DFT results

Formula & Symmetry & Case & observed & Method & Remark & Volume [Å³ per atom] \\
\hline
NbCrC$_{2}$ & P4/mmm, tetragonal & - & - & PBEsol & - & 9.9 \\
chalcopyrite LiInSe$_{2}$ & I$\bar{4}$2d, tetragonal & - & - & PBEsol & - & 25.8 \\
Ti$_{4}$Bi$_{2}$Sb$_{5}$As & Amm2, orthorhombic & -2.4% biaxial strain in the (010) plane & - & HSE06 & - & 20.6 \\
AlSeCl$_{7}$ & P1, triclinic & at 2 GPa & AlSeCl7 (P1) at ambient pressure: volume 28.02 Å³/atom (diffraction) & rVV10 & - & 24.0 \\
Mg2Sb3As & C2 & - & - & PBEsol & - & 28.3 \\
Sc$_{4}$HfTiIr$_{6}$ & C2/m, monoclinic & - & - & r2SCAN & - & 16.5 \\
Cu$_{3}$Al$_{2}$ & I4/mmm, tetragonal & - & - & r2SCAN & - & 12.6 \\
Ni$_{3}$Sn & I4/mmm, tetragonal & - & Ni3Sn (Fm-3m): volume 13.37 Å³/atom (diffraction) & SOGGA & - & 12.3 \\
SeOCl$_{2}$ & P2$_{1}$/m, monoclinic & - & - & LDA & doubtful: it relaxed to a cell whose proportions differ from the given one's by over 8% & 21.0 \\
In$_{3}$Al$_{3}$Sb$_{2}$As$_{4}$ & P3m1, trigonal & - & - & B1WC & - & 27.1 \\
LaInSc2Te2 & P4mm & - & - & r2SCAN & - & 27.9 \\
Cd6SeSTe4 & C2, no. 5 & - & - & LDA & doubtful: this method may have relaxed the cell to another structure than the given one & 26.1 \\
HgZn$_{2}$SeTe$_{2}$ & P2, monoclinic & - & - & PBEsol & - & 25.2 \\
B1 CsBr & - & - & - & r2SCAN & - & 49.0 \\
MnIr$_{2}$ & Cmmm, orthorhombic & +3.6% uniaxial strain along [010] & - & BEEF-vdW & - & 14.3 \\
Be3Hg2ZnS6 & P3m1 & - & - & MS0 & - & 18.7 \\
TaPd$_{2}$Ni & P4/mmm, tetragonal & -2.4% biaxial strain in the (001) plane & - & PET-OMat-S (machine-learned potential) & - & 14.4 \\
Mg2CdZnO4 & P4mm & - & - & PBEsol & - & 10.6 \\
Ca$_{3}$Zn$_{3}$BiP$_{2}$H$_{3}$ & R3, rhombohedral & - & - & PBEsol+D3 & - & 16.6 \\
SrSbNO$_{2}$ & Ima2, orthorhombic & - & - & mBEEF & - & 13.3 \\
IrRh3 & Pm-3m & - & - & r2SCAN & - & 13.8 \\
CdHgZn$_{2}$Te$_{2}$Se$_{2}$ & Cm, monoclinic & - & - & PBEsol & - & 28.1 \\
PbGe$_{7}$ & P3m1, trigonal & - & - & r2SCAN & - & 24.9 \\
Zn$_{3}$PdAg & C2/c, monoclinic & - & - & PBEsol & - & 14.4 \\
MoPd$_{2}$Ir & Cmcm, orthorhombic & - & - & r2SCAN+SOC & - & 14.7 \\
AgCuZn$_{2}$ & P6$_{3}$/mmc, hexagonal & - & - & r2SCAN & - & 14.9 \\
RaAg2Cl6 & Immm & - & - & PBEsol & - & 26.3 \\
BaNbCuAs$_{2}$ & I$\bar{4}$m2, tetragonal & - & - & MACE-MPA-0 (machine-learned potential) & - & 22.9 \\
Sc$_{2}$AgSn & Fm$\bar{3}$m, cubic & - & - & PET-OMat-S (machine-learned potential) & - & 21.5 \\
Si6GeCSn4 & C2 & -1.2% biaxial strain in the (001) plane & - & PET-MAD-S 1.6 (machine-learned potential) & - & 22.4 \\
Cd$_{2}$HgS$_{2}$Te & Cm, monoclinic & - & - & HSE06 & - & 28.6 \\
SrTe2 & C2/c & - & - & PBEsol & - & 35.0 \\